Q: What does r²SCAN+rVV10 give for Br2C12Pr (space group Fmmm)?
A: The mean atomic volume is 14.2 Å^3/atom.

Q: What does HSE06 give for Sr2AuO3 (space group C2/m)?
A: The calculated minimum direct band gap is 2.08 eV and the calculated band gap in the presence of spin-orbit coupling is 1.70 eV.

Q: What does r²SCAN give for the (211) surface of Rb2TiO2(OH)2 (space group C2/c)?
A: The surface formation energy is 0.29 J m-2.

Q: What does DD-RSH-CAM give for Ba2CaB6O12 (space group R-3)?
A: The calculated fundamental gap at the DD-RSH-CAM level is 9.21 eV.
When Ba2CaB6O12 (R-3) is measured, the optical gap is 6.97 eV (single crystal, UV transmission cutoff).

Task: estimate the r²SCAN result for Lu2AcS4 (space group Cmcm).
Answer: formation energy -2.36 eV per atom

Task: estimate the r²SCAN0 result for ordered Sr0.5Ca0.5O (space group P4/mmm).
Answer: formation energy -3.03 eV per atom

Q: What does r²SCAN+rVV10 give for Cs4MgS3 (space group P2_1)?
A: The mean atomic volume is 34.4 Å^3/atom.

Task: estimate the r²SCAN result for Ru4Si3Zn2 (space group P4/mmm).
Answer: calculated E_gap 0.00 eV

Q: What does r²SCAN give for the (100) face of GaPd2Si (space group P2_1)?
A: The E_vac − EF is 4.50 eV.

Task: estimate the the study of a defect (r²SCAN, along one configuration coordinate) result for arsenic at the selenium position (As_Se) in ordered ZnSe0.75S0.25 (space group P-43m).
Answer: defect electron-phonon coupling strength (Huang-Rhys S) 13.3 and RT width of the acceptor PL band 0.31 eV

Task: estimate the r²SCAN result for As4Au26HgNiP24Tl14 (space group Pm).
Answer: magnetic moment 0.00 Bohr magnetons per atom

Q: What does the study of doping limits (r²SCAN, against HSE06's band edges) give for AgAuGaInO4 (space group P2_1/m)?
A: The Fermi-level limit for hole doping, measured upward from the top of the valence band is -0.96 eV and the n-type Fermi-level limit below EC is 0.32 eV.

Q: What does r²SCAN give for the (100) face of ullmannite-type BiIrSe?
A: The surface formation energy is 0.97 J m-2.

Task: estimate the PBEsol result for BiLiO6SZn (space group Pnma).
Answer: density 5.47 g/cm3 and formation energy with respect to competing phases 54 meV/atom

Task: estimate the HSE06 result for BaTe3 (space group P-42_1m).
Answer: calculated E_gap 1.50 eV

Q: What does r²SCAN+rVV10 give for the (210) face of MoRuV2 (space group Fm-3m)?
A: The surface formation energy is 3.69 J m-2.